First-principles data

At the r²SCAN level, boron orthophosphate (BPO₄) (P1) shows an electronic contribution to the dielectric constant from r2SCAN of 2.54. Measurements on BPO4 (tetragonal I-4) find an electronic permittivity of 2.7 (single crystal, in the basal plane, 300 K, FTIR reflectivity). According to r²SCAN, zircon-type LuPO4 (I41/amd) has an electronic contribution to the dielectric constant from r2SCAN of 3.17. At the r²SCAN level, Mg₃Sc₂Si₃O₁₂ (P2₁/c) shows an electronic contribution to the dielectric constant from r2SCAN of 3.02. According to r²SCAN, NbTe2Br2 (C2/m) has an electronic contribution to the dielectric constant from r2SCAN of 8.73.